[r2SCAN+rVV10] Zr4Hf4RbCsN10 [Pmma, no. 51]: volume = 13.7 Å³ per atom
[DFT (r2SCAN)] MgCu4P2 [P42/mnm]: volume = 13.5 Å³ per atom
[DFT (r2SCAN)] PaLa6O12 [R-3, no. 148]: volume = 16.8 Å³ per atom
[DFT (r2SCAN)] Nb2Re [I4/mmm]: volume = 16.8 Å³ per atom
[HSEsol] Pd8AgCs15I16Cl32 [Imm2, no. 44]: volume = 32.7 Å³ per atom
[DFT (r2SCAN)] Al19Ga2NiLaNa2O35 [P-1, no. 2]: volume = 10.2 Å³ per atom
[r2SCAN+rVV10] AlTaCl8 [C2/m]: volume = 26.6 Å³ per atom
[DFT (r2SCAN)] LiThAl44Si14 [P4/m]: volume = 15.8 Å³ per atom
[r2SCANh] GaZn10CuS12 [P3, no. 143]: volume = 19.4 Å³ per atom
[DFT (r2SCAN)] ZnCo [P4/mmm, no. 123]: volume = 12.1 Å³ per atom
[r2SCAN+rVV10] Pd11Ge2Te2 [Fd-3m, no. 227]: volume = 15.7 Å³ per atom
[DFT (r2SCAN)] GeTeO5 [P21/c, no. 14]: volume = 10.4 Å³ per atom
[DFT (r2SCAN)] CsTi12Mo3C12O6 [P-62m]: volume = 12.1 Å³ per atom
[r2SCAN+rVV10] AlBeAgTe3 [Cc, no. 9]: volume = 27.4 Å³ per atom
[DFT (r2SCAN)] AuCs3O [Pnma, no. 62]: volume = 37.5 Å³ per atom; vs experiment: AuCs3O (P63/mmc): volume 37.49 Å³/atom (diffraction)
[DFT (r2SCAN)] Pt2ThO4 [I41/a]: volume = 13.0 Å³ per atom
[DFT (r2SCAN)] Ag4Pt5B [Cm, no. 8]: volume = 15.2 Å³ per atom
[DFT (r2SCAN)] Cu27Se16 [P2, no. 3]: volume = 16.9 Å³ per atom
[DFT (r2SCAN)] AgCa2O2Cl [R-3m, no. 166]: volume = 18.8 Å³ per atom
[DFT (r2SCAN)] BaEr3Co7Si7 [P4/nmm]: volume = 16.1 Å³ per atom
[DFT (r2SCAN)] Ni4GeB [Pnma, no. 62]: volume = 10.2 Å³ per atom
[DFT (r2SCAN)] Co2Zr6NaCsP4S4 [R-3m, no. 166]: volume = 19.0 Å³ per atom
[r2SCAN+rVV10] K8H3O [R-3m, no. 166]: volume = 34.6 Å³ per atom
[r2SCAN+rVV10] Sc3KS5 [C2/m, no. 12]: volume = 22.5 Å³ per atom